Calculated properties

Q: What does GW (G0W0@PBE) give for GaAl3B2N6 (space group P3m1)?
A: The calculated bandgap is 5.03 eV.

Task: estimate the SevenNet-0 (machine-learned potential) result for CdCuAl4O8 (space group F-43m) (+2% (001) biaxial strain).
Answer: strain energy Es 3.635 meV per atom and mean in-plane stress (negative in compression) 2.824 GPa

Q: What does PBEsol give for fluorite-type LuH2 (+1.5% (110) biaxial strain, out-of-plane dimension fixed)?
A: The min. optical phonon freq. at Γ (imag. as negative) is 943.3 cm-1.

Task: estimate the PBE result for Zr3Si3N8 (space group P-6) (-1.6% biaxial strain in the (0001) plane).
Answer: εzz (z normal to the (0001) plane) 0.835 %

Task: estimate the PBE result for Sc2InHf2N5 (space group R-3m).
Answer: a-axis lattice constant 3.236 Å, cell parameter along the c axis 43.41 Å, crystal density 7.992 g/cc and mean distance to the closest neighbouring atom 2.270 Å

Q: What does r²SCAN give for Fe3NiO6 (space group Pc)?
A: The magnetic moment is 0.00 μB/atom.

Task: estimate the PBEsol result for Pb3Ga5 (space group C222).
Answer: formation energy 0.07 eV per atom

Task: estimate the PBEsol result for a sheet of SnO (+4% uniaxial strain along a shortest lattice vector).
Answer: strain energy Es -0.811 meV per atom and uniaxial stress (tension positive) -0.152 N/m

Task: estimate the MACE-MPA-0 (machine-learned potential) result for LuPb2AsO6 (space group P4/mmm).
Answer: volume per atom 13.8 Å³ per atom

Task: estimate the PBE result for Sr2WO5 (space group Pnma) (+3% (001) biaxial strain).
Answer: strain energy Es 8.552 meV per atom and mean in-plane stress (negative in compression) 2.785 GPa

Task: estimate the r²SCAN result for CsCl-type MnPd (+2% strain applied along the [001] axis).
Answer: magnetic moment 0.00 μB/atom

Task: estimate the r²SCAN result for LiInO2 (space group P4_12_12) (remark: doubtful: it includes the strain energy of another functional's geometry).
Answer: formation energy -1.88 eV per atom

Q: What does rev-vdW-DF2 give for CuFeSeTe (space group Pmm2) (+0.8% (001) biaxial strain)?
A: The volume per atom is 21.7 Å³ per atom.

Task: estimate the r²SCAN result for CuAl5 (space group Pmmn) (pressure: 4.5 GPa).
Answer: a-axis lattice constant 2.792 Å, b-axis lattice constant 13.54 Å, cell parameter along the c axis 4.596 Å, crystal density 3.792 g/cc, mean distance to the closest neighbouring atom 2.655 Å and min. Cu–1NN distance 2.633 Å

Task: estimate the r²SCAN result for KScTi2O6 (space group I-42m).
Answer: harmonic mean of the directional hole effective masses 1.076 m_0

Task: estimate the PBE result for Na2FCl (space group R-3m).
Answer: volume per atom 18.1 Å³ per atom

Q: What does PBE give for Co4Al3Si (space group R3) (+1.6% (0001) biaxial strain)?
A: The density of states within about 0.2 eV of the Fermi energy is 0.769 states/eV per atom, the spin polarization near the Fermi level is -3.80 %, the maximum spin magnetic moment on a single atom is 0.501 Bohr magnetons, the strain energy Es is 5.674 meV per atom and the mean in-plane stress (negative in compression) is 4.909 GPa.

Q: What does TPSS give for a 2D sheet of AuBr (εyy = +6%, other strain components zero, y in-plane and ⊥ shortest lattice vector)?
A: The ionisation energy is 5.45 eV.

In experiments on Ge (Fd-3m), the volume is 22.64 Å³/atom (298 K, diffraction).
Task: estimate the LDA result for Ge.
Answer: volume per atom 22.2 Å³ per atom

Q: What does SevenNet-l3i5 (machine-learned potential) give for K2AgSbBr6 (space group Fm-3m) (at 1 GPa)?
A: The volume per atom is 34.2 Å³ per atom.

Task: estimate the MACE-MPA-0 (machine-learned potential) result for cubic Ni4N.
Answer: volume per atom 10.0 Å³ per atom

Q: What does LAK give for TaWCN (space group Cm) (+4.5% strain applied along the [010] axis) (remark: doubtful: it includes the strain energy of another functional's geometry)?
A: The strain energy Es is 22.14 meV per atom.

Task: estimate the PET-OMAD-S (machine-learned potential) result for BaCd2PAs (space group P4mm).
Answer: formation energy -0.49 eV per atom

Q: What does MACE-MPA-0 (machine-learned potential) give for Cu5Ni2Pt (space group Pm) (pressure: 6 GPa)?
A: The volume per atom is 11.8 Å³ per atom.